Computed values

| formula | space group | system | method | remark | formation energy from the elements [eV per atom] | lab value |
|---|---|---|---|---|---|---|
| Ba1 Bi1 Pb1 S6 Sb1 | #8 | - | AM05 | doubtful: it includes the strain energy of another functional's geometry | -0.5 | - |
| ordered Sc$_{0.5}$Al$_{0.5}$N | #12 | - | PET-OMat-S (machine-learned potential) | - | -1.5 | - |
| tantalum vanadium carbide Ta$_2$VC$_3$ | #71 | - | SevenNet-0 (machine-learned potential) | - | -0.6 | - |
| marcasite-type RuAs2 | Pnnm | - | PET-OMat-S (machine-learned potential) | - | -0.4 | - |
| tungsten oxide WO$_2$ | #160 | ultrathin sheet, thickness 1 layer | DFT (LDA) | doubtful: it includes the strain energy of another functional's geometry | -2.3 | - |
| BaAlSi | P-6m2 | - | SCAN | doubtful: it includes the strain energy of another functional's geometry | -0.5 | - |
| Br3 Cs2 I3 Sn1 | #42 | - | PET-OMat-S (machine-learned potential) | - | -1.2 | - |
| scheelite-type AgReO$_4$ | - | - | LAK | doubtful: it includes the strain energy of another functional's geometry | -1.5 | formation enthalpy = -735.8 kJ/mol (evaluated thermochemical data) |
| rutile HfO2 | P42/mnm | - | MACE-MPA-0 (machine-learned potential) | - | -3.7 | HfO2 (phase not stated): formation enthalpy = -1147.7 kJ/mol, or -3.965 eV/atom |
| B2 NiAl | Pm-3m | - | DFT-PBEsol | doubtful: it includes the strain energy of another functional's geometry | -0.7 | formation enthalpy = -120 kJ/mol (B2) |
| PtSe | P42/m | - | PET-OMat-S (machine-learned potential) | - | -0.3 | - |
| ordered InAl$_{0.5}$Ga$_{0.5}$O$_3$ | #146 | - | DFT-r2SCAN | doubtful: it includes the strain energy of another functional's geometry | -2.2 | - |
| Hg1 Mg5 S1 Se5 | #8 | - | MACE-MPA-0 (machine-learned potential) | - | -1.1 | - |
| Bi1 Ge1 Sb1 Te4 | #160 | - | DFT (LDA) | - | -0.1 | - |
| PtNi$_2$ intermetallic | #71 | - | vdW-DF-C09 | - | -0.1 | - |
| O4 Si1 Zr1 | #3 | - | revPBE | doubtful: it includes the strain energy of another functional's geometry | -2.8 | O4 Si1 Zr1 (phase not stated): formation enthalpy = -2033 kJ/mol (298 K) |